DFT results

When orthorhombic USSe [Pnma] (ε_[100] = +0.5%, uniaxial) is calculated with CHGNet 0.3.0 (machine-learned potential), the average volume per atom is 21.7 Å3/atom. When tetragonal Ru$_4$Au$_5$ [I4/mmm] is calculated with SevenNet-l3i5 (machine-learned potential), the average volume per atom is 16.7 Å3/atom. We ran SevenNet-l3i5 (machine-learned potential) on Pt3GeS4 [Pmm2] (remark: doubtful: it relaxed to a cell whose proportions differ from the given one's by over 8%) and found that its average volume per atom is 19.4 Å3/atom. When tetragonal Mn$_2$AlSi [I4/mmm] (ferromagnetic (001) sheets with alternating magnetization) is calculated with DFT (r2SCAN), the average volume per atom is 12.9 Å3/atom. We ran r2SCAN+D4 on Al3S4 [C2/m] and found that its average volume per atom is 17.3 Å3/atom. In experiments on C10H10Br4 (P21/c), the volume is 12.87 Å³/atom (298 K, diffraction). We ran r2SCAN+D3(BJ) on C10H10Br4 [P21/c] and found that its average volume per atom is 12.4 Å3/atom. When C4H6N4O3Te2 [P-1] is calculated with HSE06+D3(BJ), the average volume per atom is 12.2 Å3/atom. We ran PET-OMAD-S (machine-learned potential) on tetragonal Ti$_4$TaC$_5$ [I4/m] (pressurized to 15 GPa) and found that its average volume per atom is 9.6 Å3/atom. Experimentally, CS14 (R-3m) at ambient pressure has a volume of 25.30 Å³/atom (diffraction). When rhombohedral CS$_{14}$ [R$\bar{3}$m] (pressurized to 1.5 GPa) is calculated with PBEsol+D3(BJ), the average volume per atom is 20.8 Å3/atom. We ran hybrid DFT (HSE06) on cubic Rb$_2$CsYF$_6$ [Fm$\bar{3}$m] and found that its average volume per atom is 24.4 Å3/atom. Measurements on unstrained C6I6 (P21/c) find a volume of 25.07 Å³/atom (100 K, diffraction). When C6I6 [P21/c] (-0.75% biaxial strain in the (001) plane) is calculated with rVV10, the average volume per atom is 24.7 Å3/atom. When orthorhombic B$_5$PBi$_2$Sb$_2$ [Imm2] is calculated with DFT (r2SCAN), the average volume per atom is 17.6 Å3/atom. We ran DFT (r2SCAN) on monoclinic Sr$_2$RuAuZn$_6$ [C2/m] and found that its average volume per atom is 22.2 Å3/atom. We ran PET-OMat-S (machine-learned potential) on trigonal Ru$_2$CoCu$_5$ [P3m1] and found that its average volume per atom is 12.4 Å3/atom. We ran DFT (r2SCAN) on tetragonal Hg$_2$TeS [P4/mmm] and found that its average volume per atom is 25.0 Å3/atom. We ran DFT (PBEsol) on monoclinic Ru$_2$Hf$_2$C$_3$ [C2/m] (ε_[001] = +1.5%, uniaxial) and found that its average volume per atom is 12.3 Å3/atom. When monoclinic Ag$_2$SbF$_8$ [C2/m] is calculated with DFT-LDA, the average volume per atom is 13.4 Å3/atom. We ran DFT (r2SCAN) on Y2CuAgSe4 [Pm] (+2.4% biaxial strain in the (001) plane) and found that its average volume per atom is 25.4 Å3/atom. When triclinic Ni$_6$Ag$_2$Sn$_4$BiSb [P1] is calculated with DFT (r2SCAN), the average volume per atom is 17.7 Å3/atom. We ran WC on monoclinic Sn$_3$Ge$_3$STe$_5$ [Cm] and found that its average volume per atom is 28.1 Å3/atom. When Ti2MoGe2 [P4/mbm] is calculated with PET-OMAD-S (machine-learned potential), the average volume per atom is 15.2 Å3/atom. We ran SevenNet-0 (machine-learned potential) on CdGe3Se2Te2 [R3m] and found that its average volume per atom is 26.3 Å3/atom. Experimentally, unstrained Au5Sn (R32) has a volume of 17.88 Å³/atom (diffraction). When Au5Sn [R32] (-4.5% biaxial strain in the (11-20) plane) is calculated with DFT (PBEsol), the average volume per atom is 17.8 Å3/atom. In the lab, Nb2O5 (C2/m) shows a volume of 14.64 Å³/atom (diffraction). We ran DFT (PBEsol) on R-Nb2O5 [C2/m] and found that its average volume per atom is 13.9 Å3/atom.